Simulation summary

crystal & symmetry & system & theory & computed band gap [eV] & observed \\
\hline
tetragonal In3Si6N11 & P4bm, #100 & - & r2SCAN & 0.3 & - \\
GeZrO4 & P21/m & - & HSE06@PBE & 5.5 & - \\
BiSb3SeTe5 & Cm & -1% biaxial strain in the (001) plane & r²SCAN+D3(BJ) & 0.4 & - \\
tetragonal Sn4Ag4LaGd & P4mm, #99 & ε_biax = +1% in the (110) plane & PBEsol & 0.0 & - \\
tetragonal elemental cadmium & I4/mmm, #139 & - & PBEsol & 0.0 & Cd (P63/mmc): band gap 0 eV (a metal, no gap) \\
monoclinic Cd2MgSe3 & P21, #4 & ε_[010] = -1%, uniaxial & AM05 & 1.2 & - \\
rock-salt lanthanum monoantimonide & Fm-3m, #225 & external pressure of 0.5 GPa & r2SCAN & 0.0 & LaSb (NaCl type, Fm-3m) at ambient pressure: band gap 0 eV (a metal, no gap) \\
trigonal YInScN3 & P-3m1, #164 & ε_biax = +0.75% in the (0001) plane & PW91 & 0.6 & - \\
MnCdCl4 & - & two-dimensional crystal, in-plane uniaxial ε = -2%, ⊥ shortest lattice translation & HSE06 & 4.8 & - \\
tetragonal Al4Pt & I4/m, #87 & - & r2SCAN & 0.0 & - \\
orthorhombic AlGa2InSb4 & Pmm2, #25 & external pressure of 6 GPa & optB88-vdW & 0.6 & - \\
cubic perovskite sodium metatantalate & - & - & vdW-DF-C09 & 2.2 & NaTaO3 (perovskite, Pnma): band gap 4.0 eV (powder, diffuse reflectance) \\